When monoclinic Si4GeSn3 in P2 (+2.4% uniaxial strain along [001]) is calculated with AM05, the volume is 26 Å³ per atom.
When monoclinic Mg6Hf2ZrIn3 in C2/m (at 2 GPa) is calculated with r2SCAN, the lowest q = 0 optical phonon frequency ν_opt (minus sign if imaginary) is 79.12 cm-1.
We ran DD-RSH-CAM on monoclinic TiZrSnS6 in Cm (-0.8% biaxial strain in the (001) plane) and found that its computed band-gap energy is 1.4 eV.
When hexagonal HfPd2 in P6/mmm is calculated with r2SCAN, the lowest q = 0 optical phonon frequency ν_opt (minus sign if imaginary) is -63.91 cm-1.
We ran PBEsol on hexagonal lanthanum mononitride (LaN) in P63/mmc and found that its E_form is -1.2 eV/atom. Measurements on LaN (Fm-3m) find a formation enthalpy of -1.54 eV/atom (298 K).
We ran PBEsol+SOC on rhombohedral VFe2Ni in R-3m and found that its net magnetization is 1.1 Bohr magnetons per atom.
We ran HSE06 on trigonal SrFe2Sb2 in P-3m1 (remark: doubtful: it relaxed to a cell whose proportions differ from the given one's by over 8%) and found that its E_form is -0.3 eV/atom.
When triclinic YVS4 in P-1 (at 1 GPa) is calculated with LDA, the volume is 21 Å³ per atom.
When cubic Sc6In2CN in Fm-3m is calculated with PBEsol, the density of states within about 0.4 eV of the Fermi energy is 0.357 states/eV per atom, the GH is 89.12 GPa, the polycrystalline Young's modulus (Hill) is 210.6 GPa, the highest phonon frequency at q = 0 for the cell used in the calculation is 528.5 cm-1, the Sc3InN–Sc3InC mixing energy (Pm-3m endmembers as reference) is -8.752 meV/atom and the Poisson's ratio (Voigt–Reuss–Hill average) is 0.182.
We ran MACE-MPA-0 (machine-learned potential) on orthorhombic TaMoCo2 in Pmmm and found that its bulk modulus is 236 GPa.
We ran HISS on tetragonal AgSn2 in I4/mcm and found that its density of states within about 0.4 eV of the Fermi energy is 0.367 states/eV per atom.
When monoclinic KAlTe2 in C2 is calculated with WC, the electron effective mass m* is 0.75 m0.
When orthorhombic Cs2PdSe2 in Immm is calculated with r2SCAN+D3(BJ), the average electronic part of the relative permittivity is 5.800 and the direction-averaged n(0) is 2.408.
When orthorhombic NbRuIrCo in Pmmm (+1.6% biaxial strain in the (001) plane) is calculated with MACE-MPA-0 (machine-learned potential), the lowest q = 0 optical phonon frequency ν_opt (minus sign if imaginary) is 99.54 cm-1.
When hexagonal Y2TeS in P63/mmc is calculated with r2SCAN, the electron-phonon resistivity at 300 K is 36 micro-ohm cm.
When cubic LiAg3 in Pm-3m is calculated with PBEsol, the lowest q = 0 optical phonon frequency ν_opt (minus sign if imaginary) is 112.8 cm-1.
We ran PBE0 on triclinic GaSbSSe3 in P1 and found that its computed direct band gap is 3.133 eV.
We ran MN12-SX on CaO2 in Pna21 and found that its computed band-gap energy is 6.1 eV.
We ran PBEsol on tetragonal CaPdSn in P4/nmm and found that its E_form is -0.8 eV/atom.
We ran LDA on NaMgBN2 in I-4m2 (-2.25% uniaxial strain along [001]) and found that its average electronic part of the relative permittivity is 3.091, its direction-averaged n(0) is 1.758 and its double refraction (ne − no) is 0.231.
We ran ωB97X on Si in C2/m and found that its computed direct band gap is 5.832 eV. As measured, Si (phase not stated) has a smallest direct gap of 3.4 eV (4 K).
We ran PBEsol on Rb5NaO2Te in P4/mmm (remark: doubtful) and found that its average electronic part of the relative permittivity is 3.823 and its direction-averaged n(0) is 1.955.
When monoclinic nickel tantalate (NiTa2O6) in C2/m is calculated with PBEsol+U, the largest atomic spin magnetic moment is 1.820 μB. Experimentally, NiTa2O6 (P42/mnm) has an ordered moment of 1.93 μB (for Ni, at 2 K, by neutron diffraction, on a powder).
We ran WC on tetragonal Au2SnCuIn2 in P-4m2 and found that its density of states within about 0.2 eV of the Fermi energy is 0.374 states/eV per atom.
We ran PET-MAD-S 1.6 (machine-learned potential) on orthorhombic GeSi3 in Cmcm (-0.75% biaxial strain in the (001) plane) and found that its volume is 21 Å³ per atom.
We ran HSE06 on monoclinic Gd3KNa2S6 in C2/m and found that its computed band-gap energy is 3.2 eV.
We ran PBEsol on rhombohedral HgCd4SeTe4 in R3m (-0.75% biaxial strain in the (0001) plane) (remark: without LO-TO splitting) and found that its highest-frequency Γ mode without LO–TO splitting is 182 cm-1.
When hexagonal TaWInC in P-6m2 is calculated with PET-MAD-S 1.6 (machine-learned potential), the GH is 86.82 GPa, the polycrystalline Young's modulus (Hill) is 220.2 GPa, the C11 is 256.1 GPa, the C12 is 82.78 GPa, the C13 is 115.5 GPa and the C33 is 294.0 GPa.
We ran GW (G₀W₀@PBEsol) on SbOF in Pna21 and found that its computed direct band gap is 5.547 eV.
We ran r2SCAN on orthorhombic BaPb3S4 in Cmmm (+1.6% uniaxial strain along [010]) and found that its a is 8.598 angstrom, its unit-cell edge length b is 12.37 angstrom, its cell parameter along the c axis is 4.302 angstrom, its crystal density is 6.442 g/cc, its ⟨dNN⟩ is 3.027 angstrom and its distance from lead to the closest atom in its first coordination shell is 2.987 angstrom.
We ran HSE06 on monoclinic BaAgAuF6 in C2 (remark: doubtful: this method may have relaxed the cell to another structure than the given one) and found that its lowest q = 0 optical phonon frequency ν_opt (minus sign if imaginary) is 32.49 cm-1.
We ran HSE06 on monoclinic BaCaAg4S4 in C2/m (remark: without LO-TO splitting) and found that its highest-frequency Γ mode without LO–TO splitting is 271 cm-1.